Computed values

BaCd2SbBi (space group P3m1) by SevenNet-l3i5 (machine-learned potential) -> average volume per atom 34.9 Å³/atom
rock-salt CaTe (space group Fm3̄m) by PBEsol -> average volume per atom 31.2 Å³/atom; vs lab value: volume 31.93 Å³/atom (diffraction)
Cu₂Ti₃TeP₆O₂₄ (space group R3) by PBEsol -> average volume per atom 12.7 Å³/atom
perovskite MgGeO3 (space group Pnma) by r2SCAN -> average volume per atom 9.2 Å³/atom; vs lab value: MgGeO3 (C2/c): volume 10.88 Å³/atom (293 K, diffraction)
Ga₃AlAs₃Sb (space group Cm) by PET-OMAD-S (machine-learned potential) -> average volume per atom 24.2 Å³/atom
ZrSn3S8 (space group P2/m) by PBE+D3(BJ) -> average volume per atom 22.4 Å³/atom
In2PAs (space group P213) by r2SCAN -> average volume per atom 24.8 Å³/atom
wurtzite-derived beta-CuGaO₂ by PBEsol -> average volume per atom 11.7 Å³/atom; vs lab value: volume 11.90 Å³/atom (293 K, diffraction)
Al2B3As5 (space group Cm) by PBEsol -> average volume per atom 17.0 Å³/atom
TiNbC2 (space group P4/mmm) by SevenNet-l3i5 (machine-learned potential) -> average volume per atom 10.9 Å³/atom
LiCl (space group I4/mmm) by PBE -> average volume per atom 17.0 Å³/atom; vs lab value: LiCl (Fm-3m): volume 17.00 Å³/atom (diffraction)
Ti₂NiPtSi₂ (space group P4̄m2) by PBE -> average volume per atom 15.8 Å³/atom
V₂MnFe (space group P4/mmm) by PBEsol -> average volume per atom 11.4 Å³/atom
AgTlTe (space group Pnma) by MACE-MPA-0 (machine-learned potential) -> average volume per atom 29.4 Å³/atom; vs lab value: volume 27.63 Å³/atom (diffraction)
CuPt-type Ga₂AsSb by PET-OMat-S (machine-learned potential) -> average volume per atom 26.9 Å³/atom
Zn4Hg4S4TeSe3 (space group P3m1) by PBE -> average volume per atom 25.9 Å³/atom
D019 Ti3In (space group P63/mmc) by PBEsol -> average volume per atom 17.4 Å³/atom
Ga₄Sb₃As (space group P4̄3m) by PBEsol -> average volume per atom 27.1 Å³/atom
ScInSi₂O₇ (space group C2) by r2SCAN -> average volume per atom 11.8 Å³/atom
1T-HfS₂ (space group P3̄m1) by vdW-DF2 -> average volume per atom 24.4 Å³/atom
Zn4Te3Se (space group P-43m) by PET-OMAD-S+D3(BJ) (machine-learned potential) -> average volume per atom 25.6 Å³/atom
Zn₅S₄Se (space group Cm) by PET-OMAD-S (machine-learned potential) -> average volume per atom 19.8 Å³/atom
PbSb2O6-type SrSb2O6 (space group P-31m) by PBE -> average volume per atom 15.0 Å³/atom; vs lab value: volume 14.35 Å³/atom (294 K, diffraction)
CdSnGe₂O₇ (space group C2) by r2SCAN -> average volume per atom 13.0 Å³/atom